DFT results

Within PET-OMat-S (machine-learned potential), RbC (Immm) is found to have a mean atomic volume of 31.2 Å³ per atom.

SnGe7 (I-42m) was studied in PET-OMat-S (machine-learned potential), where its mean atomic volume equals 25.4 Å³ per atom.

Li2BaCaAs2 (P-3m1) was studied in MACE-MPA-0 (machine-learned potential), where its mean atomic volume equals 23.7 Å³ per atom.

Within r2SCAN meta-GGA, Cu2Sn (Fm-3m) is found to have a mean atomic volume of 17.9 Å³ per atom.

Within revPBE0, Ag2Ga2S3Te (C2) (-1.5% biaxial strain in the (010) plane) is found to have a mean atomic volume of 24.0 Å³ per atom.

Within DFT (PBEsol), Cd6ZrO8 (Fm-3m) is found to have a mean atomic volume of 13.8 Å³ per atom.

WRu3In2 (P4/mmm) was studied in HSE06 hybrid DFT, where its mean atomic volume equals 15.8 Å³ per atom.

Within DFT (PBEsol), In2PbBr2I2 (C2/m) is found to have a mean atomic volume of 36.7 Å³ per atom.

Within HSE06 hybrid DFT, cadmium germanium nitride (CdGeN2) (I-42d) is found to have a mean atomic volume of 13.0 Å³ per atom.

SrGaP (P3m1) was studied in r2SCAN meta-GGA, where its mean atomic volume equals 24.4 Å³ per atom.

Within DFT-LDA, Sc3Ag2Zn (P4/mmm) is found to have a mean atomic volume of 18.0 Å³ per atom.

LaAu5 (F-43m) was studied in vdW-DF3-opt1, where its mean atomic volume equals 20.1 Å³ per atom.

Within DFT (PBEsol), ScSb2S4Br (C2/m) is found to have a mean atomic volume of 23.0 Å³ per atom.

TiNiSi4 (R-3m) was studied in PET-OMat-S (machine-learned potential), where its mean atomic volume equals 14.8 Å³ per atom.

AuNi5Sn2 (I4/mmm) was studied in DFT (PBEsol), where its mean atomic volume equals 13.4 Å³ per atom.

HfSSe (P3m1) (-0.8% biaxial strain in the (0001) plane) was studied in HSE06+D3(BJ), where its mean atomic volume equals 21.9 Å³ per atom.

Mg2Al2Te4Se (P-3m1) (+0.5% uniaxial strain along [1-100]) was studied in r2SCAN+rVV10, where its mean atomic volume equals 28.5 Å³ per atom.

InB4As2P3 (R3m) was studied in HSE06 hybrid DFT, where its mean atomic volume equals 14.8 Å³ per atom.

Cr3Si-type Nb3Pt was studied in DFT (PBEsol), where its mean atomic volume equals 16.9 Å³ per atom. Measurements on Nb3Pt (Pm-3n) find a volume of 17.13 Å³/atom (diffraction).

Within HSE06+D3(BJ), Mg2Nb2IBr7 (Cm) is found to have a mean atomic volume of 25.1 Å³ per atom.

ScPt2Zn (I4/mmm) (-0.75% uniaxial strain along [100]) was studied in DFT (PBEsol), where its mean atomic volume equals 15.3 Å³ per atom.

In3As2Sb (P31m) was studied in PET-OMat-S (machine-learned potential), where its mean atomic volume equals 31.9 Å³ per atom.

Ag2In2SSe3 (C2) was studied in DFT (PBEsol), where its mean atomic volume equals 26.3 Å³ per atom.

W3Se4Te2 (P-3m1) was studied in rVV10, where its mean atomic volume equals 23.1 Å³ per atom.